DFT results

TiSi2O6 (C2), neutral vacant Si site, 36-atom simulation cell | DFT-PBE | average nearest-neighbor outward relaxation at the defect site 0.028 Å | displacement d_max of the most displaced host atom 0.494 Å
TaSnS4 (P2/m) | PET-MAD-S 1.6 (machine-learned potential) (remark: doubtful: it includes the strain energy of another functional's geometry) | formation energy from the elements -0.83 eV/atom
ZrTa2C3 (P-3m1), B atom occupying a C lattice site (next to 6 Ta), 16.7% B substitution | DFT-PBE | near-Fermi-level density of states (DOS, window half-width ≈ 0.4 eV) 0.275 states/eV per atom
ordered WS1.5Se0.5 (P3m1), neutral vacant S site (site 1 of 3), 24-atom supercell, elemental reference states | vdW-DF2 (remark: doubtful: it includes the strain energy of another functional's geometry) | formation enthalpy 2.43 eV
ordered Mg0.5Cd0.5Al2O4 (F-43m), neutral vacant O site (next to 3 Al and 1 Mg), 28-atom supercell, elemental reference states | DFT-PBE | formation enthalpy 6.60 eV
ordered ZnS0.6Se0.2Te0.2 (Imm2), (010)-oriented surface, 7.9 Å thin film | DFT-PBEsol | E_surf 0.41 J/m^2
CuSe2 (Pnnm), neutral H interstitial, 24-atom cell | DFT-PBE | near-Fermi-level density of states (DOS, window half-width ≈ 0.4 eV) 0.416 states/eV per atom
WS2 (tungsten disulfide) (P63/mmc), nanosheet, 4-layer slab | HSE06@PBE | conduction band minimum below the vacuum level 3.74 eV; vs expt.: WS2 (R3m): electron affinity 3.62 eV (film, 1 layer, inverse photoemission with UPS)
Si2GeN4 (P1), neutral vacant N site (site 8 of 16), 28-atom supercell, elemental reference states | PBE+D3(BJ) (remark: doubtful: it includes the strain energy of another functional's geometry) | formation enthalpy 4.35 eV
PbCdTe2 (R-3m), (11-20) surface, 6.7 Å film | PET-OMat-S (machine-learned potential) | E_surf 0.30 J/m^2
monoclinic HfO2 (P21/c), (001) surface, 5.2 Å film | MS2 (remark: doubtful: it includes the strain energy of another functional's geometry) | E_surf 1.41 J/m^2
Te2Se (C2), (100)-oriented surface, 14.4 Å thin film | DFT (r2SCAN) | ionisation energy 4.78 eV